- C10H8 in P21/c, at 0.5 GPa: rVV10 (remark: without LO-TO splitting) ω$_{max}$(Γ) 3117 1/cm
- ordered In$_{0.2}$Ga$_{0.8}$N in Cm, at 3 GPa: r2SCAN lattice constant a 10.74 Å, unit-cell parameter b 3.229 Å, cell length c 7.944 Å, volumetric mass density 6.419 g/cm^3, average nearest-neighbor distance 1.956 Å, shortest Ga nearest-neighbour distance 1.921 Å
- Sc4PtAg2Ga in R-3m: r2SCAN E$_{f}$ -0.7 eV/atom
- FeRhCu$_{2}$ in P4/mmm: PBEsol stiffness matrix element C12 185.7 GPa, stiffness matrix element C13 157.2 GPa, stiffness matrix element C33 244.6 GPa, stiffness matrix element C44 106.9 GPa, maximum site-projected spin moment 2.941 μB, polycrystalline Poisson's ratio ν (Hill average) 0.342
- TlGaCl$_{6}$ in C2: evGW@r2SCAN calculated band gap E$_{g}$ 5.3 eV
- SrFeAlSe$_{4}$ in P4/nbm, at 1 GPa: PBEsol magnetization M 0.7 μB per atom
- NaYbF3 in Pm-3m: PBEsol (remark: 4f levels left out) calculated band gap E$_{g}$ 5.0 eV
- Cu$_{2}$SiTe$_{3}$ in Cm, atomic ordering with Imm2 symmetry: PET-MAD-S 1.6 (machine-learned potential) relative energy vs. Cc ordering 0.185 meV/atom
- Cu2NiSn in P4/mmm, -4.5% uniaxial strain along [110], other dimensions held: CHGNet 0.3.0 (machine-learned potential) minimum optical phonon frequency ω$_{min}$ at the Γ point (imaginary modes negative) 85.52 1/cm
- TiW$_{2}$Cu in P4mm: LDA density of electronic states g(E) within roughly 0.2 eV on either side of the Fermi level 0.893 states/eV per atom, average band velocity magnitude at E$_{F}$ 2.549 10⁵ m/s
- Ge2Bi2Te5 in P1, P1 order with 44% unlike pairs: PBE0 calculated band gap E$_{g}$ 1.4 eV
- Co4Sn in R-3m: PET-OMat-S (machine-learned potential) B$_{0}$ 136 GPa
- MnFe$_{3}$Co in I4mm: PET-OMat-S (machine-learned potential) E$_{f}$ 0.0 eV/atom
- U$_{2}$Ni$_{2}$In in P4/mbm, under biaxial strain of +1.6% in the (001) plane: LDA density of electronic states g(E) within roughly 0.2 eV on either side of the Fermi level 2.340 states/eV per atom, spin polarization near the Fermi level 69.13 %, maximum site-projected spin moment 0.910 μB
- MoAl$_{2}$ in I4/mmm, using the CoAl$_{2}$ cell parameters: HSE06 density of electronic states g(E) within roughly 0.2 eV on either side of the Fermi level 0.679 states/eV per atom, average band velocity magnitude at E$_{F}$ 3.912 10⁵ m/s
- KAgC2N2 in R-3m: PET-MAD-S 1.6 (machine-learned potential) mean atomic volume 24 Å^3/atom; vs observed: KAgC2N2 (P-31c): volume = 23.02 Å³/atom (diffraction)